Computed values

Ta36Os8C35 (P-3), no spin by DFT-r2SCAN → volume 11.6 Å³/atom
BiPtTiO6 (Pna21) by r2SCAN+rVV10 → volume 11.8 Å³/atom
BaCu2S2 (No. 164) by r2SCAN+rVV10 → volume 19.8 Å³/atom [measured: BaCu2S2 (Pnma): volume = 19.67 Å³/atom (diffraction)]
Fe12Pd4N3 (No. 123) by DFT-r2SCAN → volume 11.7 Å³/atom
LiAgFe2S4 (No. 7) by DFT-r2SCAN → volume 20.4 Å³/atom
Sc2In2N3 (No. 164) by DFT-r2SCAN → volume 13.8 Å³/atom
CaNi3Se4 (No. 187) by DFT-r2SCAN → volume 18.3 Å³/atom
NaSrNbVO6 (No. 43) by DFT-PBEsol → volume 11.6 Å³/atom
ZnGa2HfS6 (No. 1) by r2SCAN+rVV10 → volume 21.2 Å³/atom
Cu2Ge2O5 (No. 166) by DFT-r2SCAN → volume 12.8 Å³/atom
ZrC2N4 (Pbca) by r2SCAN+rVV10 → volume 9.4 Å³/atom
Fe3AsO6 (No. 146) by r2SCAN+U → volume 16.4 Å³/atom
ScTeI7 (P21/c) by r2SCAN+rVV10 → volume 40.1 Å³/atom
Ca2NiN2 (No. 139) by DFT-r2SCAN → volume 15.3 Å³/atom [measured: volume = 15.56 Å³/atom (297 K, diffraction)]
Fe2Ga2Ge3 (No. 115) by DFT-r2SCAN → volume 17.8 Å³/atom
YCu4In (Cmmm) by DFT-r2SCAN → volume 16.3 Å³/atom